According to MACE-MPA-0 (machine-learned potential), IrIn6 (space group P4/mmm) (at 1 GPa) has a volume of 24 Å³/atom.
In experiments on PNO (alloy, I-42d), the formation enthalpy is -371.7 kJ/mol (298 K, high-temperature solution calorimetry in sodium molybdate melt). According to r²SCAN, PNO (space group P-4) has a formation energy of -1.3 eV/atom.
According to SCAN+rVV10, B<sub>4</sub>PAs<sub>2</sub>Sb (space group Pmm2) (+0.5% biaxial strain in the (100) plane) has an energy relative to the unstrained cell of 0.756 meV/atom and a mean in-plane stress, positive in tension of 1.778 GPa.
According to HSE, ordered Cd<sub>0.5</sub>Mg<sub>0.5</sub>O (space group P4/mmm) has a lowest optical phonon at the zone centre (negative if imaginary) of 117.6 cm⁻¹.
At the HSE level, WAg<sub>3</sub>O<sub>3</sub>F<sub>3</sub> (space group R3) shows a formation energy of -1.5 eV/atom.
Experiment gives SrO2 (I4/mmm) a formation enthalpy of -153.6 kcal/mol (298 K). At the HSE level, SrO<sub>2</sub> (space group Immm) shows a formation energy of -1.9 eV/atom.
According to rVV10, 1T-MoTe<sub>2</sub> (on the lattice of VTe2) has a lowest optical phonon at the zone centre (negative if imaginary) of 110.5 cm⁻¹.
At the optB88-vdW level, ordered WS<sub>0.5</sub>TeSe<sub>0.5</sub> (space group Cm) shows a formation energy of -0.4 eV/atom.
At the GGA-PBEsol level, AlCdNiZr (space group P-6m2) (on the lattice of ZrNiAuAl) shows a density of states within about 0.2 eV of the Fermi level of 0.434 states/eV per atom.
At the r²SCAN level, AlInO<sub>3</sub> (space group P2<sub>1</sub>/m) shows a formation energy of -2.5 eV/atom.
Experimentally, WS2 (P63/mmc) has a thermal conductivity of 53 W/(m K) (bilayer) and a thermal conductivity of 124 W/(m K) (in the basal plane, 295 K). According to r2SCAN+rVV10, 3R-WS2 (space group R3m) has a lowest optical phonon at the zone centre (negative if imaginary) of 298.8 cm⁻¹, a mean lattice thermal conductivity at 300 K of 132.3 W/(m K), a lattice thermal conductivity across the c axis at 300 K of 197.1 W/(m K) and a mean lattice thermal conductivity at 300 K with a single isotope of each element of 183.1 W/(m K).
According to r²SCAN, Fe2CoSn (space group F-43m) has a formation energy of 0.1 eV/atom.